Calculated properties

PET-OMat-S+D3(BJ) (machine-learned potential) gives antiperovskite Ca3SnO (space group Pm-3m) (+2.25% biaxial strain in the (110) plane) a volume of 23 Å³/atom. As measured, unstrained Ca3SnO (Pm-3m) has a volume of 22.59 Å³/atom (diffraction).

r2SCAN predicts that BaTeSe2 (space group P4mm) (-1% biaxial strain in the (001) plane) has a volume of 31 Å³/atom.

PBEsol gives Br6 In1 Sr2 Tl1 (space group R3) a volume of 38 Å³/atom.

MACE-MPA-0 (machine-learned potential) gives Ag1 Au1 Ni1 Sr1 (space group R3m) a volume of 23 Å³/atom.

PBEsol predicts that Bi1 I6 In2 Li1 (space group R3) has a volume of 43 Å³/atom.

AM05 gives Cu1 Hf3 Zn2 (space group P4/mmm) a volume of 17 Å³/atom.

r2SCAN predicts that SrPdAuGe2 (space group F222) has a volume of 21 Å³/atom.

PET-OMAD-S (machine-learned potential) predicts that ordered Mg₀.₅Hg₀.₅GeAs₂ (space group I-4) (uniaxial strain ∥ [001]: -2.4%) has a volume of 25 Å³/atom.

vdW-DF2 gives PdP2O6 (space group Pmna) a volume of 14 Å³/atom. Measurements on PdP2O6 (Pmna) find a volume of 13.41 Å³/atom (diffraction).

PBEsol+U gives zircon-type YVO₄ ((001) in-plane biaxial strain of -1.5%) a volume of 13 Å³/atom. As measured, unstrained YVO4 (I41/amd) has a volume of 13.28 Å³/atom (diffraction).

GFN1-xTB (tight binding) predicts that In5P4As (space group I-4) has a volume of 27 Å³/atom.

HSE06 gives O4 Pt1 Sn1 (space group I4₁md) a volume of 11 Å³/atom.